DFT results

## TaW₃C₂ (P6₃/mmc), pressurized to 8 GPa
DFT (PBEsol) results
cell parameter a: 2.978 Å
unit cell dimension c: 19.41 Å
density: 16.85 g/cc
average nearest-neighbor distance ⟨d_NN⟩: 2.237 Å
d_min(C–first shell): 2.083 Å
d_max from C to its first coordination shell: 2.159 Å

## ZnSiPAs (R3m), -1% biaxial strain in the (0001) plane
DFT (PBE) results
cell parameter a: 3.864 Å
unit cell dimension c: 19.21 Å
density: 3.998 g/cc
average nearest-neighbor distance ⟨d_NN⟩: 2.345 Å
d_min(As–first shell): 2.305 Å
d_max from As to its first coordination shell: 2.368 Å

## Sn2ZrTiO6 (Pmm2), +3% uniaxial strain along [001]
DFT (PBE) results
cell parameter a: 3.929 Å
lattice constant b: 7.794 Å
unit cell dimension c: 4.800 Å
density: 5.337 g/cc
average nearest-neighbor distance ⟨d_NN⟩: 2.003 Å
d_min(Ti–first shell): 1.714 Å

## zirconium silicate (ZrSiO₄) (Imm2)
DFT (PBE) results
cell parameter a: 5.902 Å
lattice constant b: 10.04 Å
unit cell dimension c: 9.846 Å
density: 2.087 g/cc
average nearest-neighbor distance ⟨d_NN⟩: 1.714 Å
d_min(Si–first shell): 1.628 Å
measured: ZrSiO4 (phase not stated): density = 4.7 g/cm³

## AuIn₄ (C2/m), +1% biaxial strain parallel to (100)
DFT (PBEsol) results
cell parameter a: 6.085 Å
lattice constant b: 3.588 Å
unit cell dimension c: 11.18 Å
density: 9.068 g/cc
average nearest-neighbor distance ⟨d_NN⟩: 2.934 Å
d_min(Au–first shell): 2.804 Å

## Na₂Ti₇Cr₂O₁₉ (C2/m)
PBE+U results
cell parameter a: 12.34 Å
lattice constant b: 3.795 Å
unit cell dimension c: 15.70 Å
angle β between the conventional lattice vectors a and c: 104.8 degrees

## HfZrCN (P-6m2), -2% biaxial strain in the (0001) plane
DFT (PBE) results
cell parameter a: 3.158 Å
unit cell dimension c: 11.13 Å
density: 10.22 g/cc
average nearest-neighbor distance ⟨d_NN⟩: 2.267 Å
d_min(C–first shell): 2.246 Å
d_max from C to its first coordination shell: 2.320 Å

## indium (In) (Cmme), pressurized to 1 GPa
DFT (PBE) results
cell parameter a: 6.592 Å
lattice constant b: 9.890 Å
unit cell dimension c: 3.281 Å
density: 7.131 g/cc
average nearest-neighbor distance ⟨d_NN⟩: 3.281 Å
measured: In (face-centred tetragonal, I4/mmm) at ambient pressure: density = 7.3 g/cm³ (293 K)

## ordered W₀.₅Mo₀.₅SSe (Pm), -1.5% biaxial strain parallel to (001)
PBE+D3(BJ) results
cell parameter a: 5.477 Å
lattice constant b: 3.166 Å
unit cell dimension c: 12.59 Å
density: 7.637 g/cc
average nearest-neighbor distance ⟨d_NN⟩: 2.435 Å
d_min(Mo–first shell): 2.392 Å

## barium iron tantalate (Ba₂FeTaO₆) (P4/mmm), pressurized to 9 GPa
DFT (PBEsol) results
cell parameter a: 3.933 Å
unit cell dimension c: 7.982 Å
density: 8.169 g/cc
average nearest-neighbor distance ⟨d_NN⟩: 2.104 Å
d_min(Ta–first shell): 1.951 Å
d_max from Ta to its first coordination shell: 1.967 Å

## InGaAlP3 (Cm), -1.5% uniaxial strain along [010]
DFT (PBE) results
cell parameter a: 13.27 Å
lattice constant b: 3.931 Å
unit cell dimension c: 5.697 Å
density: 3.767 g/cc
average nearest-neighbor distance ⟨d_NN⟩: 2.407 Å
d_min(P–first shell): 2.375 Å

## CaHgH₃ (R3c)
DFT (PBEsol) results
cell parameter a: 5.368 Å
unit cell dimension c: 16.79 Å
density: 5.793 g/cc
average nearest-neighbor distance ⟨d_NN⟩: 1.953 Å

## In₂AlPSb₂ (C2/m), pressurized to 6 GPa
DFT (PBE) results
cell parameter a: 5.984 Å
lattice constant b: 5.672 Å
unit cell dimension c: 16.50 Å
density: 6.303 g/cc
average nearest-neighbor distance ⟨d_NN⟩: 2.625 Å
d_min(In–first shell): 2.691 Å

## GeSiN₂O (P2₁)
DFT (PBE) results
cell parameter a: 5.409 Å
lattice constant b: 5.026 Å
unit cell dimension c: 5.428 Å
density: 3.645 g/cc
average nearest-neighbor distance ⟨d_NN⟩: 1.707 Å
angle β between the conventional lattice vectors a and c: 116.7 degrees

## ordered Ta₀.₅Nb₀.₅B (Amm2)
DFT (PBEsol) results
cell parameter a: 3.147 Å
lattice constant b: 3.270 Å
unit cell dimension c: 8.664 Å
density: 11.01 g/cc
average nearest-neighbor distance ⟨d_NN⟩: 2.134 Å
d_min(Nb–first shell): 2.389 Å

## ZrSnSe₄ (P3̄m1), +1% biaxial strain parallel to (0001)
r2SCAN+D3(BJ) results
cell parameter a: 3.843 Å
unit cell dimension c: 12.31 Å
density: 5.543 g/cc
average nearest-neighbor distance ⟨d_NN⟩: 2.710 Å
d_min(Se–first shell): 2.702 Å
d_max from Se to its first coordination shell: 2.717 Å

## lithium osmate (LiOsO₃) (R3̄c)
DFT (PBEsol) results
cell parameter a: 5.091 Å
unit cell dimension c: 13.01 Å
density: 8.365 g/cc
average nearest-neighbor distance ⟨d_NN⟩: 1.910 Å
measured: a = 5.07, c = 13.224 Å (centrosymmetric R-3c, 300 K, neutron diffraction)

## EuBe₂Si₂O₇ (Pmn2₁)
PBE+U results
cell parameter a: 11.70 Å
lattice constant b: 4.891 Å
unit cell dimension c: 4.666 Å

## ZrAgGe (I4/mmm), uniaxial strain ε = +0.5% along [110]
DFT (PBEsol) results
cell parameter a: 3.885 Å
unit cell dimension c: 14.28 Å
density: 8.375 g/cc
average nearest-neighbor distance ⟨d_NN⟩: 2.720 Å
d_min(Ge–first shell): 2.710 Å
d_max from Ge to its first coordination shell: 2.798 Å

## Ti₈Al₄CN₃ (P3̄m1)
DFT (r2SCAN) results
cell parameter a: 3.001 Å
unit cell dimension c: 27.26 Å
density: 4.256 g/cc
average nearest-neighbor distance ⟨d_NN⟩: 2.271 Å

## tin telluride (SnTe) (Cmcm), uniaxial strain ε = -1.5% along [100]
rev-vdW-DF2 results
cell parameter a: 4.442 Å
lattice constant b: 12.39 Å
unit cell dimension c: 4.610 Å
density: 6.448 g/cc
average nearest-neighbor distance ⟨d_NN⟩: 2.948 Å
d_min(Te–first shell): 2.948 Å
measured: unstrained SnTe (β, cubic, Fm-3m): density = 6.445 g/cm³

## La2Ni2In (P4/mbm)
DFT (PBEsol) results
cell parameter a: 7.509 Å
unit cell dimension c: 3.821 Å
density: 7.862 g/cc
average nearest-neighbor distance ⟨d_NN⟩: 2.781 Å
d_min(Ni–first shell): 2.572 Å
d_max from Ni to its first coordination shell: 2.987 Å
measured: a = 7.645, c = 3.891 Å (tetragonal Mo2FeB2 type, single crystal, powder XRD)

## Pb3Cd2Se5 (C2/m), +1% biaxial strain in the (001) plane
DFT (r2SCAN) results
cell parameter a: 13.33 Å
lattice constant b: 6.126 Å
unit cell dimension c: 9.360 Å
density: 7.556 g/cc
average nearest-neighbor distance ⟨d_NN⟩: 2.870 Å
d_min(Cd–first shell): 2.776 Å

## Ni₂₂InB₆ (F4̄3m)
DFT (PBE) results
cell parameter a: 10.49 Å